DFT results

Compound & Space group & Case & measured & Theory & Remark & Result \\
\hline
tetragonal SrRhCoAs$_2$ & I$\bar{4}$m2, no. 119 & - & - & r²SCAN & - & density of electronic states g(E) within roughly 0.4 eV on either side of the Fermi level 0.710 states/eV per atom \\
rhombohedral Ni$_6$In$_5$Sn & R32, no. 155 & +2.25% shear strain between [0001] and [1-100] & - & r2SCAN+rVV10 & - & density of electronic states g(E) within roughly 0.4 eV on either side of the Fermi level 0.496 states/eV per atom; total energy per atom referenced to zero strain 1.329 meV atom⁻¹; τ 1.130 GPa \\
AlB2-type NbB2 & P6/mmm & - & - & LDA & - & density of electronic states g(E) within roughly 0.4 eV on either side of the Fermi level 0.345 states/eV per atom \\
monoclinic Y$_5$Si$_2$O$_{12}$ & C2/m, no. 12 & - & - & GGA-PBEsol & - & density of electronic states g(E) within roughly 0.4 eV on either side of the Fermi level 0.528 states/eV per atom \\
rhombohedral Ti$_3$W$_2$Si$_2$C$_7$ & R3m, no. 160 & - & - & r2SCAN+rVV10 & - & density of electronic states g(E) within roughly 0.4 eV on either side of the Fermi level 0.252 states/eV per atom \\
monoclinic Fe$_2$Sb$_2$O$_7$ & C2/m, no. 12 & - & - & PBEsol+SOC & not the ground state & density of electronic states g(E) within roughly 0.4 eV on either side of the Fermi level 0.493 states/eV per atom; maximum atom-resolved spin moment 3.704 μB; max. abs. orbital moment on a single atom 0.061 μB \\
tetragonal ZrScPd$_4$Zn$_6$ & I4mm, no. 107 & - & - & r2SCAN+D3(BJ)+SOC & - & density of electronic states g(E) within roughly 0.4 eV on either side of the Fermi level 0.507 states/eV per atom \\
orthorhombic Mg$_3$Hf$_3$Cu$_3$Zn$_2$In & Imm2, no. 44 & - & - & GGA-PBEsol & - & density of electronic states g(E) within roughly 0.4 eV on either side of the Fermi level 0.364 states/eV per atom; shear modulus (VRH average) 46.26 GPa; Hill Young's modulus E$_H$ 120.5 GPa; ω$_{max}$(Γ) of the simulation cell 284.0 cm^-1; MgHfCuZn–MgHfCuIn mixing energy (F$\bar{4}$3m endmembers as reference) -0.701 meV atom⁻¹; Poisson's ratio (Hill) 0.302 \\
trigonal GaAl$_5$N$_3$As$_3$ & P3m1, no. 156 & - & - & GGA-PBEsol & - & density of electronic states g(E) within roughly 0.4 eV on either side of the Fermi level 0.116 states/eV per atom; shear modulus (VRH average) 43.78 GPa; Hill Young's modulus E$_H$ 115.1 GPa; elastic tensor component C$_{11}$ 154.4 GPa; elastic tensor component C$_{12}$ 77.53 GPa; elastic tensor component C$_{13}$ 66.53 GPa \\
tetragonal Pd$_3$PtNi$_4$Ge$_2$Si$_2$ & I4mm, no. 107 & - & - & GGA-PBEsol & - & density of electronic states g(E) within roughly 0.4 eV on either side of the Fermi level 0.204 states/eV per atom; shear modulus (VRH average) 68.15 GPa; Hill Young's modulus E$_H$ 183.9 GPa; ω$_{max}$(Γ) of the simulation cell 430.0 cm^-1; Pt$_2$Ni$_2$GeSi–Pd$_2$Ni$_2$GeSi mixing energy (P4mm endmembers as reference) -1.634 meV atom⁻¹; Poisson's ratio (Hill) 0.349 \\
orthorhombic Ta$_3$Co$_2$Rh$_3$ & Cmmm, no. 65 & - & - & GGA-PBEsol & - & density of electronic states g(E) within roughly 0.4 eV on either side of the Fermi level 0.851 states/eV per atom; shear modulus (VRH average) 91.94 GPa; Hill Young's modulus E$_H$ 246.2 GPa; ω$_{max}$(Γ) of the simulation cell 218.7 cm^-1; Ta$_3$Rh$_5$–Ta$_3$Co$_5$ mixing energy (Cmmm endmembers as reference) 45.28 meV atom⁻¹; Poisson's ratio (Hill) 0.339 \\
Ru2TiAl3 & Amm2 & - & - & GGA-PBEsol & doubtful: it relaxed to a cell whose proportions differ from the given one's by over 8% & density of electronic states g(E) within roughly 0.4 eV on either side of the Fermi level 0.568 states/eV per atom; ω$_{max}$(Γ) of the simulation cell 403.7 cm^-1; RuAl$_2$–RuTi$_2$ mixing energy (I4/mmm endmembers as reference) 40.36 meV atom⁻¹ \\
δ-YH$_2$ & - & - & - & rMS-RPBEl & - & density of electronic states g(E) within roughly 0.4 eV on either side of the Fermi level 0.220 states/eV per atom \\
rhombohedral TiTa$_3$Nb$_2$N$_6$ & R32, no. 155 & - & - & HSE & - & density of electronic states g(E) within roughly 0.4 eV on either side of the Fermi level 0.223 states/eV per atom \\
MnGa4 & Im-3m & +2% biaxial strain in the (001) plane & MnGa4 (Im-3m): ordered moment 0.8 μB (for Mn, at 1.5 K, by neutron powder diffraction, on a polycrystal) & r2SCAN+rVV10 & - & density of electronic states g(E) within roughly 0.4 eV on either side of the Fermi level 0.252 states/eV per atom; maximum atom-resolved spin moment 2.068 μB; total energy per atom referenced to zero strain 7.586 meV atom⁻¹; mean biaxial stress (tension positive) 3.452 GPa \\
trigonal Sn$_2$GePb$_9$ & P3m1, no. 156 & - & - & r²SCAN & - & density of electronic states g(E) within roughly 0.4 eV on either side of the Fermi level 0.315 states/eV per atom \\
trigonal Ga$_5$Sb$_3$N$_6$As$_2$ & P3m1, no. 156 & on the lattice of Ga5Al3N6As2 & - & r2SCAN-L & - & density of electronic states g(E) within roughly 0.4 eV on either side of the Fermi level 0.175 states/eV per atom \\
tetragonal Ti$_3$MoWAl & I4/mmm, no. 139 & - & - & r²SCAN & - & density of electronic states g(E) within roughly 0.4 eV on either side of the Fermi level 0.959 states/eV per atom \\
tetragonal Ba$_3$SrCu$_2$O$_4$Se$_2$ & I4mm, no. 107 & - & - & LDA+U & - & density of electronic states g(E) within roughly 0.4 eV on either side of the Fermi level 0.365 states/eV per atom \\
Ru5NiAl6 & P4/mmm & - & - & LAK & - & density of electronic states g(E) within roughly 0.4 eV on either side of the Fermi level 0.617 states/eV per atom \\
tetragonal VCu$_3$ & I4/mmm, no. 139 & - & - & optB86b-vdW & - & density of electronic states g(E) within roughly 0.4 eV on either side of the Fermi level 0.681 states/eV per atom \\
tetragonal Pd$_4$Pt$_4$Ag & I4/mmm, no. 139 & - & - & WC & - & density of electronic states g(E) within roughly 0.4 eV on either side of the Fermi level 1.485 states/eV per atom \\
rhombohedral LuBiO$_2$ & R$\bar{3}$m, no. 166 & - & - & r2SCAN+D3(BJ)-ATM & - & density of electronic states g(E) within roughly 0.4 eV on either side of the Fermi level 0.161 states/eV per atom \\
monoclinic Sc$_6$BiAs$_2$Se$_3$ & C2/m, no. 12 & - & - & r²SCAN & - & density of electronic states g(E) within roughly 0.4 eV on either side of the Fermi level 0.450 states/eV per atom \\